First-principles data

Mg4AuAg2 in R-3m, No. 166 was studied in SevenNet-0 (machine-learned potential), where its second-order elastic constant C44 equals 13.66 GPa, its isotropic Poisson ratio (VRH) equals 0.362, its longitudinal sound speed in the polycrystalline material equals 3.574 km s⁻¹, its S-wave velocity of the polycrystalline material equals 1.661 km s⁻¹ and its Debye temperature derived from elastic moduli equals 204.1 K.
Within PET-MAD-S 1.6+D3(BJ) (machine-learned potential), Cu2ZnSiS4 in Pc, No. 7 (+1.5% biaxial strain parallel to (001)) is found to have a strain energy per atom of 3.697 meV/atom and an average in-plane normal stress (+ tensile, − compressive) of 2.202 GPa.
Within HSE, AlIn3P3Sb in Pm is found to have a calculated minimum direct band gap of 0.915 eV.
Within HSE, GeP2 in Pa-3, No. 205 (under 16 GPa pressure) is found to have a density of states within about 0.4 eV of the Fermi energy of 0.131 states/eV per atom.
cubic Li3Bi in Fm-3m, No. 225 was studied in GGA-PBEsol, where its volume per atom equals 18 Å^3/atom.
BaCaAg2As2 in C2/m, No. 12 was studied in GGA-PBEsol, where its volume per atom equals 24 Å^3/atom.
Within SevenNet-0 (machine-learned potential), Ba3Ca4O7 in Immm, No. 71 is found to have a min. optical phonon freq. at Γ (imag. as negative) of -127.5 1/cm.
Within DFT-LDA, H2GaCl5 in P1, No. 1 is found to have a min. optical phonon freq. at Γ (imag. as negative) of 61.45 1/cm.
Within WC, TiNi2P2 in P-3m1, No. 164 is found to have a volume per atom of 13 Å^3/atom.
Within MACE-MPA-0 (machine-learned potential), CaTiIr2 in P4/mmm, No. 123 is found to have a min. optical phonon freq. at Γ (imag. as negative) of 72.74 1/cm.
MgZn2Sb2 in P-3m1, No. 164 was studied in TM, where its density of states within about 0.2 eV of the Fermi energy equals 0.176 states/eV per atom.
Mo2RuNi in Pmmm, No. 47 was studied in r²SCAN, where its electrical resistivity at 300 K equals 19 μΩ-cm.
SrLaAgSn in F-43m was studied in MACE-MPA-0 (machine-learned potential), where its volume per atom equals 30 Å^3/atom.
Within HSE, C54 RuAl2 is found to have a calculated E_gap of 0.6 eV. Measurements on it find a band gap of 0.3 eV (polycrystal, 95% dense, Arrhenius fit of resistivity above 500 K).
Within GGA-PBEsol, Cu2CrScO4 in C2/m, No. 12 is found to have a Hill-averaged shear modulus GH of 50.19 GPa, a modulus of elasticity (Hill average) of 136.3 GPa, a highest Gamma-point phonon wavenumber of the calculated cell of 736.5 1/cm, a max. atomic spin moment ms of 2.537 μ_B, an isotropic Poisson ratio (VRH) of 0.358 and a longitudinal sound speed in the polycrystalline material of 6.630 km s⁻¹.
Within GGA-PBEsol, V3Ag4 in P6/mmm, No. 191 is found to have a formation energy from the elements of 0.3 eV/atom.
Sc2AlGaN4 in C2/m, No. 12 was studied in vdW-DF3-opt2, where its harmonic mean of the directional hole effective masses equals 0.609 mₑ.
Within r2SCAN+SOC, Sn3Mg3S5Te in P3m1, No. 156 is found to have a formation energy from the elements of -0.9 eV/atom.
Within TASK, InAlBP3 in Cm is found to have a calculated E_gap of 1.2 eV.
CuPSe in Pmn21, No. 31 was studied in GGA-PBEsol, where its volume per atom equals 17 Å^3/atom.
Within GGA-PBEsol, Ga9NAs8 in P31m, No. 157 (+2.4% biaxial strain in (10-10), no Poisson relaxation) (remark: doubtful: differences from other cells or methods may come from unequal k-meshes, smearings or other settings) is found to have a min. optical phonon freq. at Γ (imag. as negative) of 55.63 1/cm.
Within DFT-LDA, CsRbZn2I6 in Cm, No. 8 (remark: doubtful: it relaxed to a cell whose proportions differ from the given one's by over 8%) is found to have a volume per atom of 39 Å^3/atom.
Within HSEsol, Au2InGaTe4 in I-4, No. 82 (under 8 GPa pressure) is found to have a calculated E_gap of 0.6 eV.
Within PET-OMAD-S (machine-learned potential), SiO2 in Ibam, No. 72 is found to have a volume per atom of 13 Å^3/atom. Experimentally, SiO2 (P3221) has a volume of 12.56 Å³/atom (diffraction).